Calculated properties

formula	symmetry	case	theory	remark	result	lab value
ordered Hf₀.₂₅Zr₀.₇₅O₂	No. 1	under biaxial strain of -1.5% in the (001) plane	HSE06@PBE	-	calculated minimum direct band gap 5.776 eV	-
HfGeSiO₆	No. 3	-	GGA-PBEsol	-	average volume per atom 18.0 Å^3/atom	-
PZT 50/50 (Pb₂ZrTiO₆)	No. 123	starting from the P4/mmm structure	SevenNet-l3i5 (machine-learned potential)	without LO-TO splitting	top zone-centre optical mode 764 cm⁻¹	-
CuInGeSe₄	No. 82	under biaxial strain of +1% in the (001) plane	r²SCAN	-	calculated minimum direct band gap 1.078 eV	-
Ti₂Si₃C₅	No. 160	-0.8% [11̄00] uniaxial strain	GGA-PBEsol	doubtful	orientationally averaged effective hole mass (harmonic average) 1.344 m0	-
MnCu₄In	No. 186	-	GGA-PBE	-	average volume per atom 14.2 Å^3/atom	-
Co3Ni5B4	Amm2	at 6 GPa	GGA-PBE	-	electronic density of states near the Fermi level (within about 0.4 eV) 0.896 states/eV per atom; spin polarisation in the vicinity of the Fermi level -18.54 %; largest local magnetic moment (spin contribution) 0.595 Bohr magnetons	-
MoCd₆	No. 225	-	MACE-MPA-0 (machine-learned potential)	-	shear modulus (VRH average) 34.39 GPa; Young's modulus (Voigt–Reuss–Hill average) 89.74 GPa; elastic stiffness coefficient c11 108.6 GPa; elastic stiffness coefficient c12 60.62 GPa; elastic stiffness coefficient c44 43.80 GPa	-
lutetium fluoride (LuF₃)	No. 164	under uniaxial strain of -3.6% in the [0001] direction, other dimensions fixed	GGA-PBE	doubtful	lowest zone-center optical phonon frequency (negative if imaginary) 76.86 cm⁻¹	-
Pd₄In	No. 187	-	GGA-PBEsol	-	density 11.34 g/cc; mean nearest-neighbour distance 2.712 angstrom; cell length a 2.921 angstrom; unit cell dimension c 21.42 angstrom; average Pd-site bond length (12 nearest neighbors) 2.820 angstrom	-
Li₅GeP₃	No. 15	-	GGA-PBE	-	enthalpy of formation -0.54 eV per atom	-
C54 TiSi2	Fddd	+2.4% uniaxial strain along [010], other dimensions held	GGA-PBE	-	elastic strain energy 7.110 meV atom⁻¹; longitudinal stress in uniaxial tension (+) or compression (−) 6.672 GPa	-
ordered Sn₀.₄Ge₀.₂Si₀.₄	No. 160	under biaxial strain of +1% in the (0001) plane	DFT-LDA	-	average volume per atom 25.5 Å^3/atom	-
HfGe₄SiN₈	No. 12	-	GLLB-SC	-	calculated minimum direct band gap 2.140 eV	-
NbMoReWS₈	No. 25	-	DFT-LDA	-	electronic density of states near the Fermi level (within about 0.4 eV) 0.350 states/eV per atom	-
Ca2TiRuO6	I4/m	-	GGA-PBE	-	DOS(EF) 0.260 states/eV per atom; spin polarisation in the vicinity of the Fermi level -99.99 %; largest local magnetic moment (spin contribution) 1.377 Bohr magnetons	-
alpha-beryllium oxide	-	under biaxial strain of +0.8% in the (101̄0) plane	revPBE+D3(BJ)	-	elastic strain energy 2.269 meV atom⁻¹; mean in-plane normal stress in the tension-positive convention 5.809 GPa	-
TaPt₄S₁₀	No. 12	under biaxial strain of -3% in the (100) plane	PBE+D3(BJ)	-	average volume per atom 17.6 Å^3/atom	-
ordered In₀.₅Al₀.₅P	No. 156	-	GGA-PBEsol	-	transverse acoustic velocity vT in polycrystalline form 3.157 km s⁻¹; Debye temperature derived from elastic moduli 369.7 K	-
Re₂TeMoO₁₂	No. 99	-	GGA-PBEsol	doubtful	mean nearest-neighbour distance 1.824 angstrom	-
GeS	Fm-3m	on the lattice of GeSe	r²SCAN	-	calculated E_gap 0.36 eV	unstrained GeS (Pnma): band gap 1.6 eV
CuInI₄	No. 164	-	LDA (VWN)	-	electronic density of states near the Fermi level (within about 0.4 eV) 0.774 states/eV per atom	-
Co₃TlN	No. 221	ISPIN = 1	GGA-PBE	-	average volume per atom 11.5 Å^3/atom	-
GaAl₂Bi₃	No. 156	-	PET-MAD-S 1.6 (machine-learned potential)	-	enthalpy of formation -0.01 eV per atom	-
ZrSi	Cmcm	-	GGA-PBEsol	-	electronic density of states near the Fermi level (within about 0.4 eV) 0.439 states/eV per atom	-
NaGaI₄	-	2D form, cell parameters taken from NaAlI₄	GGA-PBEsol	-	E_vac − E_CBM 4.98 eV	-
NbVWS8	Cm	at 1 GPa	r2SCAN+D3(BJ)	-	average volume per atom 25.9 Å^3/atom	-
MgSiO3	C2/m	-	r2SCAN+D3(BJ)-ATM	-	average volume per atom 9.9 Å^3/atom	MgSiO3 (Pbca): volume 10.43 Å³/atom (diffraction)
Sr₂ZrSnO₆	No. 12	-	GGA-PBE	-	conduction-band effective mass 0.49 m0	-
Ru₂CoNiSi₈	No. 10	at 3 gigapascals	GGA-PBE	-	cell length a 6.559 angstrom; lattice constant b 3.805 angstrom; unit cell dimension c 7.007 angstrom; density 5.438 g/cc; mean nearest-neighbour distance 2.323 angstrom; d_min(Si–first shell) 2.275 angstrom	-
Ru₂CuAl₆	No. 12	-	GGA-PBEsol	-	electronic density of states near the Fermi level (within about 0.2 eV) 0.212 states/eV per atom	-
BaSnHfTiO₆	No. 216	-	r²SCAN	-	enthalpy of formation -2.98 eV per atom	-